First-principles data

r2SCAN+rVV10 gives orthorhombic Br3InTl2 (space group Cmcm) a volume per atom of 32.3 A^3/atom. r2SCAN gives cubic Fe3Ti (space group Fm-3m) a volume per atom of 12.4 A^3/atom. r2SCAN predicts that trigonal K3NaO8Ru2 (space group P-3m1) has a volume per atom of 16.5 A^3/atom. r2SCAN+U predicts that rhombohedral Ni2O6SbSc (space group R3) has a volume per atom of 10.9 A^3/atom. HSE06 predicts that monoclinic CuLiO2 (space group C2/m) has a volume per atom of 9.4 A^3/atom. r2SCAN+rVV10 predicts that rhombohedral La3Rb3Se7Sr (space group R3m) has a volume per atom of 33.4 A^3/atom. HSE06 gives CdInGaTe4 (space group I-4) a volume per atom of 34.3 A^3/atom. r2SCAN gives orthorhombic F8Li5Na3 (space group F222) a volume per atom of 9.6 A^3/atom. PBE gives orthorhombic AsBiO6Sr2 (space group Cmc21) a volume per atom of 17.2 A^3/atom. r2SCAN+U gives monoclinic F7FeTc (space group Cm) a volume per atom of 13.7 A^3/atom. As measured, La2O6TiZn (P21/c) has a volume of 12.33 Å³/atom (diffraction). PBE gives monoclinic La2O6TiZn (space group P21/c) a volume per atom of 12.7 A^3/atom. r2SCAN gives Y4Zr3O12 (space group P1) a volume per atom of 13.2 A^3/atom. PBE gives orthorhombic Cl7Co2Mo (space group Cmcm) a volume per atom of 27.3 A^3/atom. r2SCAN predicts that A-site-ordered perovskite Cr4Cu3O12Y has a volume per atom of 9.5 A^3/atom. PBE gives orthorhombic Cu2HfLi2S4 (space group P222) a volume per atom of 19.9 A^3/atom. In the lab, KLiO4S (P63) shows a volume of 14.12 Å³/atom (diffraction). r2SCAN predicts that trigonal KLiO4S (space group P31c) has a volume per atom of 14.1 A^3/atom. r2SCANh predicts that orthorhombic Au5Li3Na8O8 (space group Amm2) has a volume per atom of 16.0 A^3/atom. PBE predicts that tetragonal In3Zr (space group I4/mmm) has a volume per atom of 22.9 A^3/atom. r2SCAN gives hexagonal AgClCs2Te (space group P63/mmc) a volume per atom of 39.7 A^3/atom. r2SCAN gives monoclinic I4TlY (space group P21/c) a volume per atom of 48.4 A^3/atom. r2SCAN gives tetragonal F4PbZn (space group I41/a) a volume per atom of 14.9 A^3/atom. In the lab, AgRb2Se4V (Fddd) shows a volume of 30.71 Å³/atom (diffraction). PBE gives orthorhombic AgRb2Se4V (space group Fddd) a volume per atom of 32.8 A^3/atom. When Ho3InN (Pm-3m) is measured, the volume is 21.59 Å³/atom (diffraction). r2SCAN gives antiperovskite Ho3InN a volume per atom of 21.6 A^3/atom. r2SCAN predicts that tetragonal KO2Yb (space group I-42d) has a volume per atom of 19.6 A^3/atom. r2SCAN+rVV10 gives orthorhombic CuSTl (space group Pnma) a volume per atom of 22.6 A^3/atom. r2SCAN gives NaLaTc2O6 (space group Pmn21) a volume per atom of 11.9 A^3/atom. In experiments on Lu2O3 (I213), the volume is 14.02 Å³/atom (diffraction). PBE predicts that orthorhombic Lu2O3 (space group Pnma) (no spin) has a volume per atom of 13.5 A^3/atom. r2SCAN+rVV10 predicts that half-Heusler RuSbV has a volume per atom of 17.9 A^3/atom. r2SCAN+rVV10 gives orthorhombic As6Re3Si (space group Fmm2) a volume per atom of 16.4 A^3/atom. As measured, F6Li2Mn (P-3m1) has a volume of 10.44 Å³/atom (diffraction). PBE gives tetragonal F6Li2Mn (space group P42/mnm) a volume per atom of 10.8 A^3/atom. Experimentally, TiAl2 (Cmmm) has a volume of 16.09 Å³/atom (diffraction). r2SCAN gives TiAl2 (space group P4/mmm) a volume per atom of 15.7 A^3/atom. PBE gives SrMnCr2S6 (space group C2/m) a volume per atom of 21.5 A^3/atom.